Computed values

crystal; symmetry; case; method; result; measured
SnAl2; Immm, No. 71; -; PBE; "crystal density 4.596 g/cm^3; mean nearest-neighbour (NN) spacing 2.915 Å; a-axis lattice constant 3.075 Å; lattice parameter b 3.963 Å; unit-cell parameter c 10.24 Å; average Sn-site bond length (12 nearest neighbors) 3.147 Å"; -
ScGaN2; P4/mmm, No. 123; -; PBE; "crystal density 5.496 g/cm^3; mean nearest-neighbour (NN) spacing 2.203 Å; a-axis lattice constant 3.115 Å; unit-cell parameter c 4.443 Å; average Ga-site bond length (6 nearest neighbors) 2.209 Å"; -
ThPb3; Pm-3m, No. 221; -; r2SCAN; "crystal density 12.09 g/cm^3; mean nearest-neighbour (NN) spacing 3.461 Å; a-axis lattice constant 4.895 Å; average Pb-site bond length (12 nearest neighbors) 3.461 Å"; density = 12.31 g/cm³ (L12, X-ray density, X-ray powder diffraction), a = 4.859 Å (diffraction)
BaSrZrSnO6; F-43m, No. 216; (001) plane strained biaxially by -1.2%; PBEsol; "crystal density 6.391 g/cm^3; mean nearest-neighbour (NN) spacing 2.209 Å; minimum first-shell distance around O 2.029 Å; maximum first-shell bond length around oxygen 2.082 Å; εzz (z normal to the (001) plane) 0.706 %"; -